Bi2Te3 (space group R-3m) by LDA -> elastic constant C33 70.74 GPa, elastic constant C44 46.08 GPa, Poisson's ratio ν_H in the Hill approximation 0.264 [expt.: C33 47.7 GPa (280 K, ultrasound), C44 27.38 GPa (single crystal, 300 K, sound velocity)]
TiMoCu (space group F-43m), on the lattice of TiMoAl by r2SCAN -> magnetic moment per atom 1.00 Bohr magnetons per atom
Mg3As2 (space group Pn-3m) by PBEsol -> volume 23.4 A^3/atom [expt.: volume 22.70 Å³/atom (diffraction)]
hexagonal hafnium(IV) silicate (space group #187), +2% equibiaxial strain in (101̄0), other strain components zero by r2SCAN+D3(BJ)-ATM -> strain energy per atom 13.65 meV/atom, average in-plane stress (tensile positive) 4.610 GPa